Simulation summary

orthorhombic CSi3 in Pmmn, orthorhombic by LDA+SOC => computed band gap Eg 0.0 eV
Zr3Al in P63/mmc by r2SCAN+rVV10 => computed band gap Eg 0.0 eV; vs lab value: Zr3Al (Pm-3m): band gap = 0 eV (a metal, no gap)
trigonal PdTe2 in P-3m1, trigonal by HSE06+D3(BJ) => computed band gap Eg 0.0 eV; vs lab value: band gap = 0 eV (C6, a metal, no gap)
trigonal Al2InNAs2 in P3m1, trigonal, -1.5% biaxial strain in the (0001) plane by LDA => computed band gap Eg 0.0 eV
orthorhombic V2Zr2C3Si in Imm2, orthorhombic by HSE => computed band gap Eg 0.0 eV
trigonal Ru2SrO6 in P-31m, trigonal, +2.25% shear strain between [1-100] and [0001] by HSE (remark: doubtful: the cell isn't fully relaxed) => computed band gap Eg 0.0 eV; vs lab value: unstrained Ru2SrO6 (P-31m): band gap = 0.4 eV (single crystal, 10 K, Ru L3 RIXS)
trigonal AlGa5In2As8 in P3m1, trigonal by HSE => computed band gap Eg 0.7 eV
MoBr6 in R-3, at 8 GPa by HSE => computed band gap Eg 0.2 eV
trigonal MgCd3STe3 in P3m1, trigonal by LDA => computed band gap Eg 0.3 eV
tetragonal Ti2SiPTe2 in P-4m2, tetragonal, on the lattice of Hf2SiPTe2 by HSE06+D3(BJ) => computed band gap Eg 0.0 eV
orthorhombic InCs2As in Amm2, orthorhombic by HSE => computed band gap Eg 0.7 eV
monoclinic WZnO4 in C2/c, monoclinic by B1WC => computed band gap Eg 4.4 eV
trigonal Mo2WSe2Te4 in P3m1, trigonal, -2% biaxial strain in the (0001) plane by HISS => computed band gap Eg 1.1 eV
tetragonal PbFr2Cl4 in I4/mmm, tetragonal by BLYP+SOC => computed band gap Eg 2.0 eV
rhombohedral Bi2Au3La3SbH3 in R3, rhombohedral by r2SCAN0 => computed band gap Eg 1.3 eV
tetragonal Bi3Mg4K2Cs2Sb in I4mm, tetragonal by GW (G0W0@r2SCAN) => computed band gap Eg 1.3 eV
trigonal Al2LaB2 in P-3m1, trigonal, on the lattice of LaAl2C2 by rMS-RPBEl => computed band gap Eg 0.0 eV
tetragonal TiTaSi in I4/mmm, tetragonal by r2SCAN+SOC => computed band gap Eg 0.0 eV
tetragonal Zn2Ir2La in I4/mmm, tetragonal by HSE => computed band gap Eg 0.0 eV
bcc V, started as R-3m by GGA-PBEsol => computed band gap Eg 0.0 eV; vs lab value: band gap = 0 eV (a metal, no gap)
tetragonal LaGe2Al2 in I4/mmm, tetragonal by HSE => computed band gap Eg 0.0 eV; vs lab value: LaGe2Al2 (P-3m1): band gap = 0 eV (a metal, no gap)
tetragonal CdBaAsH in P4/nmm, tetragonal by DD-RSH-CAM => computed band gap Eg 1.4 eV
monoclinic VAlGaInAs4 in Pm, monoclinic, +2.4% uniaxial strain along [100] by r²SCAN => computed band gap Eg 0.3 eV
K3AgCl4 in Cmmm by DD-PBE0 => computed band gap Eg 6.6 eV